AsS (P63/mmc) by PBEsol+D3(BJ) -> theoretical energy band gap 0.0 eV; vs measured: AsS (P21/c): band gap = 2.4 eV (single crystal, photoconductivity threshold)